Simulation summary

compound  symmetry  system  measured  method  remark  volume per atom [Å³/atom]
TiNb₃Ga₄  Pmm2, No. 25  +2% biaxial strain in the (001) plane  -  PBEsol  -  16.5
HfZrLiCuSn₄  Pmm2, No. 25  -  -  PBEsol  -  19.6
Ca₃CoO₆  Fm3̄m, No. 225  -  -  PBEsol  -  12.2
niobium hemicarbide (Nb₂C)  P3̄m1, No. 164  -  -  r2SCAN  -  14.1
ScPt₅Sb  P4/mmm, No. 123  +2.4% uniaxial strain along [100]  -  OFR2  -  17.2
LaZn₃Al  I4mm, No. 107  at 8 GPa  -  r2SCAN  -  18.1
Be₃ZnS₂Te₂  P3m1, No. 156  -  -  PBEsol  -  19.4
SrCoCuZn  R3m  -  -  PET-OMat-S (machine-learned potential)  -  20.2
YbGa₂P₂  P3̄m1, No. 164  -  -  r2SCAN  -  19.5
Zr₂PdAu₃Al₂  P3m1, No. 156  -  -  EAM (force field)  -  19.8
Ti₃Nb₃Ge₄  Amm2, No. 38  -1% biaxial strain in the (001) plane  -  SevenNet-l3i5 (machine-learned potential)  -  16.5
Li₃UO₄  Pmmm, No. 47  -  -  PBEsol  -  11.3
LiAlO2  I-42d  -  LiAlO2 (P41212): volume 10.52 Å³/atom (diffraction)  PBEsol  -  10.1
BaYCuS3  Cmcm  -  -  r2SCAN  -  23.1
C₂₉H₂₃OP  Cc, No. 9  at 2 GPa  C29H23OP (Cc) at ambient pressure: volume 10.57 Å³/atom (273 K, diffraction)  r2SCAN+D3(BJ)  doubtful: the cell isn't fully relaxed  8.8
ordered Sc₂Cd₀.₅Zn₀.₅Cu  R3̄m, No. 166  +0.75% biaxial strain in the (0001) plane  -  r2SCAN+D3(BJ)-ATM  -  18.5
cesium hexaiodotellurate(IV) (Cs₂TeI₆)  Fm3̄m, No. 225  -  -  PET-MAD-S 1.6 (machine-learned potential)  -  46.2
HgPbF₆  P3̄, No. 147  -  -  PBEsol  -  19.7
ordered In₀.₇₅Al₀.₂₅P₀.₇₅As₀.₂₅  Cm, No. 8  -  -  PBEsol  -  24.6
Ta4MoSi3  I4/mcm  -  -  PBEsol  -  15.2
Ga₂In₂B₂AsSb₅  Pmm2, No. 25  at 1.5 GPa  -  PBEsol  -  24.8
SnGe₆Se₃Te₄  R3m, No. 160  -0.75% biaxial strain in the (0001) plane  -  rev-vdW-DF2  -  26.0
Fe₃Pd₂Pt₄Ni₃  P2/m, No. 10  -  -  PBEsol  -  13.1
Ba₂BiSbO₆  Cm, No. 8  -  Ba2BiSbO6 (R-3): volume 15.66 Å³/atom (diffraction)  r2SCAN  -  15.9
tetragonal strontium tin oxide  I4/mcm, No. 140  +3% biaxial strain in the (001) plane  unstrained SrSnO3 (Pnma): volume 13.13 Å³/atom (diffraction)  N12  -  13.7
Ca₄CdSn₂  R3̄m, No. 166  at 2 GPa  -  PBEsol  -  28.6
ordered Rb₁.₅K₀.₅ZnPb  Pm, No. 6  -1.5% biaxial strain in the (001) plane  -  r2SCAN  -  39.2
Cs₂AgAuTe₂  P6̄m2, No. 187  -  -  PET-MAD-S 1.6 (machine-learned potential)  -  37.1
AgCuZn4  C2/m  -  -  PET-OMAD-S (machine-learned potential)  doubtful: it relaxed to a cell whose proportions differ from the given one's by over 8%  13.7
Ti₃Si₅Ge  C2, No. 5  -  -  HSE06  -  14.2
Zr₃Ti₃N  P1, No. 1  at 6 GPa  -  PBEsol  -  16.7
Ba3Sc2Cr2As2O5  I4/mmm  -  -  PBEsol  -  17.2